DFT results

With HSE06, we obtain for CdNb2O6 (C2/m) a volume of 13.4 Å³/atom.
With PBEsol, we obtain for SrGeF6 (R-3m) an elastic Debye temperature of 318.5 K.
Calculations on Al₃P₂As (Imm2) with r2SCAN+D3(BJ) (remark: doubtful: it includes the strain energy of another functional's geometry) yield an energy of formation of -0.69 eV/atom.
With HSE06+D3, we obtain for CdAt₂ (R-3m) (1.5 GPa) a lowest optical phonon at the zone centre (negative if imaginary) of 40.87 cm⁻¹.
With r2SCAN+rVV10, we obtain for Al2In2N2PAs (Pmm2) a density of states within about 0.4 eV of the Fermi level of 0.128 states/eV per atom.
Calculations on Zr₂Lu₂O₇ (C2/m) with optB86b-vdW yield a theoretical smallest direct gap of 4.312 eV.
Calculations on RhAg₂O₂F (P-3m1) with r²SCAN yield an energy of formation of -0.78 eV/atom.
With HSE06, we obtain for RuIrO4 (Cmmm) an energy of formation of -0.88 eV/atom.
Calculations on In₂ScRbCl₆ (R3) with HSE06 (remark: doubtful) yield a hole mass (harmonic mean over directions) of 7.076 m_e.
Calculations on MoTiGe₂Si₂ (Amm2) with SOGGA yield a volume of 14.2 Å³/atom.
With PBEsol, we obtain for Al₃NiPtRh (P3m1) a density of states within about 0.2 eV of the Fermi level of 0.516 states/eV per atom, an elastic constant C11 of 301.5 GPa, an elastic constant C12 of 155.0 GPa, an elastic constant C13 of 124.6 GPa, an elastic constant C33 of 329.4 GPa and an elastic constant C44 of 30.44 GPa.
Calculations on Bi₂Pd₈PtNi (C2/m) with r²SCAN yield a shortest distance from Ni to its first shell of neighbours of 2.778 Å and a longest distance from Ni to its first shell of neighbours of 2.846 Å.
With r2SCAN+D3(BJ), we obtain for WY₂N₄ (Fddd) a hole mass (harmonic mean over directions) of 1.428 m_e.
Calculations on Ni₂YGeSb (Fmm2) with PBEsol yield a lattice constant a of 5.799 Å, a lattice constant b of 5.810 Å, a lattice constant c of 10.24 Å, a density of 7.716 g/cm³, a mean distance to the nearest neighbour of 2.506 Å and a mean distance from Sb to its 5 nearest neighbours of 2.513 Å.
With PBEsol+D3(BJ), we obtain for AsPO₂F₆ (P-1) a mean electron mass of 1.56 m_e.
With HSE12s, we obtain for C16 NiZr₂ a density of states within about 0.2 eV of the Fermi level of 0.673 states/eV per atom.
With PET-MAD-S 1.6 (machine-learned potential), we obtain for Al₂B₃N₅ (I-4m2) (+1% (100) biaxial strain) a volume of 7.7 Å³/atom.
Calculations on NiAs-type SnCu (P63/mmc) (+4.5% shear strain between [0001] and [11-20]) with HSE06 yield a theoretical band gap of 0.00 eV.
Calculations on Mg2Y3Al (P-3m1) with r²SCAN yield a resistivity from phonons at 300 K (in the basal plane) of 40.13 μΩ cm, a resistivity from phonons at 300 K (along c) of 40.46 μΩ cm, an electron-phonon coupling constant λ of 0.312 and an electrons' mean free path at 300 K of 4.628 nm.
Measurements on KH (Fm-3m) find a volume of 23.15 Å³/atom (diffraction). Calculations on CsCl-type KH (Pm-3m) with PBEsol yield a volume of 18.6 Å³/atom.
With PBEsol, we obtain for Be2CdPbSe4 (I-4) (remark: without LO-TO splitting) a top optical phonon of 479 cm-1.
With r²SCAN, we obtain for LaSc2InN4 (P4/mmm) (on the lattice of YSc2InN4) a mean distance to the nearest neighbour of 2.329 Å and a mean distance from the La site to its 6 nearest neighbours of 2.331 Å.
With WC, we obtain for Y2Pt2Cu (Immm) a theoretical band gap of 0.00 eV.
Calculations on HfZrTiS6 (P3m1) (+1.5% uniaxial strain along [11-20]) with PET-OMat-S+D3(BJ) (machine-learned potential) (remark: without LO-TO splitting) yield a top optical phonon of 356 cm-1.